Computed values

Sc2MgC in P3m1 by PBEsol => formation energy -0.33 eV per atom
Th2SnO5 in P21/m by r2SCAN => formation energy -3.46 eV per atom
Na3ScCl6 in P63/mcm by r2SCAN+rVV10 => formation energy -2.26 eV per atom
CuIrO4 in Cmmm by r2SCAN => formation energy -0.74 eV per atom
CeTaNb2C4 in R-3m by r2SCAN => formation energy -0.58 eV per atom
Ti3Pt7Au4 in Cmmm by r2SCAN => formation energy -0.65 eV per atom
gallium(II) telluride (GaTe) in R3m by r2SCAN+rVV10 => formation energy -0.41 eV per atom; vs experiment: GaTe (C2/m): formation enthalpy -78.8 kJ/mol, or -0.40835 eV/atom (298 K, calorimetry)
Mg9Co3Ga4O9 in P4/mmm by r2SCAN => formation energy -2.12 eV per atom
Li2SnTeO6 in R3 by r2SCAN+rVV10 => formation energy -1.81 eV per atom
Co4Mn9O26 in P3c1 by r2SCAN+U+rVV10 => formation energy -1.46 eV per atom
LiNbO3-type nickel titanium oxide by HSE06 => formation energy -2.52 eV per atom; vs experiment: NiTiO3 (R-3): formation enthalpy -1202 kJ/mol (298 K, Kubaschewski's thermochemical tables)
Pb2AcIBrF5 in C2 by r2SCAN+rVV10 => formation energy -2.88 eV per atom